crystal & symmetry & system & experiment & functional & result \\
\hline
CaScAl3O7 & P-1 & carriers: electrons & - & HSE06 with spin-orbit coupling where it matters, over all directions & electron effective mass m* 0.49 m₀ \\
GaZn$_{3}$LiO$_{5}$(110) surface & Pna2$_{1}$, No. 33 & - & - & r²SCAN & surface energy 1.16 J m-2 \\
FeAlCr2O6 & R3 & - & - & HSE & calculated smallest direct gap 3.56 eV; volumetric mass density 4.98 g/cm3; E$_{hull}$ (compound itself excluded from the hull) 22 meV per atom \\
GaZn$_{3}$O$_{4}$ & I-42m, No. 121 & - & - & r²SCAN & surface energy for the energetically favored orientation and termination 0.57 J m-2; electron work function for the energetically most favorable surface orientation and termination 3.42 eV \\
ReTlO$_{4}$ & Pbcn, No. 60 & - & - & r²SCAN+rVV10 & magnetic moment 0.00 μB per atom \\
MgLaSiO$_{4}$F & C2/c, No. 15 & - & - & r²SCAN+rVV10 & ΔE$_{f}$ -3.56 eV/atom \\
La$_{2}$Sr$_{29}$O$_{32}$ & Cmmm, No. 65 & - & - & r²SCAN & elastic shear modulus 56 GPa; elastic modulus 140 GPa \\
Al$_{7}$LiO$_{2}$N$_{6}$ & Pmc2$_{1}$, No. 26 & - & - & r²SCAN & magnetic moment 0.00 μB per atom \\
α-Ta$_{2}$SrO$_{6}$ & - & - & band gap = 4.4 eV (orthorhombic), band gap = 4.4 eV (powder, diffuse-reflection absorption spectroscopy) & HSE & calculated smallest direct gap 4.82 eV; calculated band gap with SOC 4.81 eV; volumetric mass density 7.63 g/cm3; E$_{hull}$ (compound itself excluded from the hull) -28 meV per atom \\
ScKSe$_{2}$ & R-3m, No. 166 & neutral vacant selenium site, Se-rich & - & r²SCAN & energy of formation 4.47 eV \\
ZnMg$_{2}$O$_{3}$ & P4/mmm, No. 123 & - & - & r²SCAN & elastic shear modulus 113 GPa; elastic modulus 279 GPa \\
CuBr & Pnma, No. 62 & - & - & HSE06+D3 & magnetic moment 0.00 μB per atom \\
NbKO$_{2}$ & Cm, No. 8 & - & - & r²SCAN & ΔE$_{f}$ -2.22 eV/atom \\
BeSiSb$_{2}$ & I-42d, No. 122 & interstitial hydrogen atom & - & the study of a defect (r²SCAN+rVV10, against HSE06's band edges) & E$_{f}$(defect) at E$_{F}$ = (E$_{V}$ + E$_{C}$)/2 for the most favorable chemical potentials 1.86 eV \\
IrSbTe & P2$_{1}$3, No. 198 & - & - & HSE & calculated energy gap 1.22 eV \\
MnP-type PtGe(001) surface & - & - & - & r²SCAN & work function φ 4.76 eV \\
GeSi$_{4}$H$_{2}$Br & C2/m, No. 12 & - & - & r²SCAN+rVV10 & calculated smallest direct gap 1.65 eV \\
K3LiMo3Se5 & P-1 & - & - & r²SCAN & mean atomic volume 25.0 Å^3/atom \\
Ti2V4C5 & P3112 & - & - & r²SCAN & volumetric mass density 5.38 g/cm3; E$_{hull}$ (compound itself excluded from the hull) 7 meV per atom; E$_{coh}$ 6.78 eV/atom; Fermi-level density of states 0.28 per eV per atom \\
BeZnS$_{2}$ & I-42d, No. 122 & - & - & r²SCAN & magnetic moment 0.00 μB per atom \\
CuNdCl$_{4}$(103) surface & I4$_{1}$/a, No. 88 & - & - & r²SCAN+rVV10 & surface energy 0.40 J m-2 \\
spinel-type MoLi$_{2}$O$_{4}$ & - & - & - & r²SCAN & r2SCAN-calculated ε$_{inf}$ 3.31 \\
Ag$_{2}$IF & Cmce, No. 64 & - & - & r²SCAN+rVV10 & volumetric mass density 7.24 g/cm3; E$_{hull}$ (compound itself excluded from the hull) 29 meV per atom; E$_{coh}$ 2.89 eV/atom \\
NbSeS2 & P-1 & - & - & r²SCAN+rVV10 & magnetic moment 0.00 μB per atom \\